Calculated properties

LaLuAl2O6 (I-42m, #121), +1% isotropic strain within the (001) plane
functional: DFT (PBE)
energy relative to the unstrained cell: 1.938 meV/atom
mean in-plane stress, positive in tension: 2.851 GPa

Hf2TaC3 (Immm, #71)
functional: PET-OMAD-S (machine-learned potential)
remark: without LO-TO splitting
top optical phonon: 646 cm-1

SiO2 (C2/c, #15)
functional: DFT (PBE)
volume: 15.5 Å³/atom
experiment: volume 17.22 Å³/atom (diffraction)

AuHgPbP2 (Cm, #8)
functional: DFT (PBEsol)
volume: 21.9 Å³/atom

ordered In0.5Ga0.5N (Cm, #8)
functional: DFT (PBEsol)
hole mass (harmonic mean over directions): 0.172 m_e

ZnHfSb2 (R3m, #160)
functional: DFT (PBE)
density: 6.294 g/cm³
mean distance to the nearest neighbour: 2.729 Å
lattice constant a: 4.518 Å
lattice constant c: 21.82 Å
mean distance from the Hf site to its 4 nearest neighbours: 2.819 Å

CrFeAl2Ge2 (P-4m2, #115), +3% biaxial strain in (100), no Poisson relaxation
functional: DFT (PBEsol)
mean distance to the nearest neighbour: 2.538 Å
shortest distance from Al to its first shell of neighbours: 2.587 Å
longest distance from Al to its first shell of neighbours: 2.797 Å

ordered PbSe0.125Te0.875 (C2/m, #12)
functional: PET-MAD-S 1.6 (machine-learned potential)
remark: without LO-TO splitting
top optical phonon: 124 cm-1